{"compound": "PtFe", "space_group": "I4_1/amd, No. 141", "method": "SevenNet-0 (machine-learned potential)", "average volume per atom [Å3/atom]": 14, "experiment": "PtFe (P4/mmm): volume = 13.70 Å³/atom (diffraction)"}
{"compound": "CdSiN2", "space_group": "P3m1, No. 156", "method": "optB88-vdW", "average volume per atom [Å3/atom]": 12}
{"compound": "MoTa2", "space_group": "P-3m1, No. 164", "method": "DFT (PBEsol)", "average volume per atom [Å3/atom]": 17}
{"compound": "Sn2LiAg3H4", "space_group": "C2, No. 5", "method": "DFT (PBE)", "average volume per atom [Å3/atom]": 15}
{"compound": "YScNb2O8", "space_group": "P1, No. 1", "system": "[010] axis strained uniaxially by -1%", "method": "MACE-MPA-0 (machine-learned potential)", "average volume per atom [Å3/atom]": 12}
{"compound": "InNa3O2", "space_group": "Pmmm, No. 47", "method": "MACE-MPA-0 (machine-learned potential)", "average volume per atom [Å3/atom]": 18}
{"compound": "Cu2GaAlSe4", "space_group": "I-4, No. 82", "system": "[001] axis strained uniaxially by -0.5%", "method": "MACE-MPA-0 (machine-learned potential)", "average volume per atom [Å3/atom]": 22}
{"compound": "Ga2AlPAs2", "space_group": "Imm2, No. 44", "system": "(001)-plane biaxial strain: -0.5%", "method": "RPBE", "average volume per atom [Å3/atom]": 23}
{"compound": "Nd3Ni6Si2", "space_group": "Im-3m, No. 229", "method": "DFT (PBE)", "average volume per atom [Å3/atom]": 16}
{"compound": "In2AsBi", "space_group": "P-4m2, No. 115", "method": "DFT (PBEsol)", "average volume per atom [Å3/atom]": 26}
{"compound": "CrCoI4", "space_group": "Cmmm, No. 65", "system": "at p = 2 GPa", "method": "DFT (PBEsol)", "average volume per atom [Å3/atom]": 27}
{"compound": "LuGaSn", "space_group": "Imma, No. 74", "method": "revPBE", "average volume per atom [Å3/atom]": 24}
{"compound": "Sn3GeO8", "space_group": "Pmm2, No. 25", "method": "DFT (PBEsol)", "average volume per atom [Å3/atom]": 12}
{"compound": "Hf3TiN4", "space_group": "P2_1/m, No. 11", "method": "PET-OMat-S (machine-learned potential)", "average volume per atom [Å3/atom]": 11}
{"compound": "21R-SiC", "space_group": "R3m", "method": "SevenNet-0 (machine-learned potential)", "average volume per atom [Å3/atom]": 10, "experiment": "SiC (P3m1): volume = 10.34 Å³/atom (diffraction)"}
{"compound": "GdCo5", "space_group": "P6/mmm, No. 191", "system": "[0001] axis strained uniaxially by -4.5%", "method": "SevenNet-0 (machine-learned potential)", "average volume per atom [Å3/atom]": 14, "experiment": "unstrained GdCo5 (P6/mmm): volume = 14.12 Å³/atom (diffraction)"}
{"compound": "tantalum carbide", "space_group": "P6_3/mmc, No. 194", "system": "wurtzite input cell", "method": "r2SCAN+rVV10", "average volume per atom [Å3/atom]": 13, "experiment": "TaC (Fm-3m): volume = 11.04 Å³/atom (diffraction)"}
{"compound": "GeSiO4", "space_group": "P-3m1, No. 164", "system": "at p = 6 GPa", "method": "rigid-ion Morse (force field)", "average volume per atom [Å3/atom]": 18}
{"compound": "SiGe", "space_group": "P-3m1, No. 164", "system": "(0001)-plane biaxial strain: +1.2%", "method": "PET-OMat-S (machine-learned potential)", "average volume per atom [Å3/atom]": 22}
{"compound": "Li2MgSi2O6", "space_group": "R-3", "system": "at 9 GPa", "method": "rigid-ion Morse (force field)", "average volume per atom [Å3/atom]": 9}
{"compound": "MgAu2SnS4", "space_group": "I-4, No. 82", "method": "PET-OMAD-S (machine-learned potential)", "average volume per atom [Å3/atom]": 23}
{"compound": "α-ThSi2-type lanthanum disilicide", "method": "DFT (PBE)", "average volume per atom [Å3/atom]": 22}
{"compound": "LiNbO3-type manganese metastannate", "system": "at p = 2.5 GPa", "method": "DFT (PBEsol)", "average volume per atom [Å3/atom]": 12, "experiment": "MnSnO3 (R-3) at ambient pressure: volume = 12.02 Å³/atom (diffraction)"}
{"compound": "SnGe4Si", "space_group": "P3m1", "method": "DFT (PBEsol)", "average volume per atom [Å3/atom]": 24}
{"compound": "InGa5P5As", "space_group": "P3m1, No. 156", "system": "[0001] axis strained uniaxially by +1%", "method": "DFT (PBE)", "average volume per atom [Å3/atom]": 22}
{"compound": "SiGeF8", "space_group": "C2/m, No. 12", "method": "PBE+D3", "remark": "doubtful: it relaxed to a cell whose proportions differ from the given one's by over 8%", "average volume per atom [Å3/atom]": 13}
{"compound": "Fe2CoPt3Ni2", "space_group": "Pmm2", "method": "EAM (force field)", "average volume per atom [Å3/atom]": 12}
{"compound": "KSrZrNbO6", "space_group": "P4/nmm, No. 129", "method": "MACE-MPA-0 (machine-learned potential)", "average volume per atom [Å3/atom]": 14}
{"compound": "B31 rhodium germanide", "method": "DFT (PBE)", "average volume per atom [Å3/atom]": 15, "experiment": "volume = 15.01 Å³/atom (diffraction)"}
{"compound": "RuCoNi2Ge4", "space_group": "Pm, No. 6", "method": "MACE-MPA-0 (machine-learned potential)", "average volume per atom [Å3/atom]": 14}
{"compound": "gamma-iron", "method": "DFT (PBE)", "remark": "not the ground state", "average volume per atom [Å3/atom]": 11, "experiment": "volume = 11.89 Å³/atom (diffraction)"}
{"compound": "MgCdSe2", "space_group": "R3m, No. 160", "method": "DFT (PBEsol)", "average volume per atom [Å3/atom]": 27}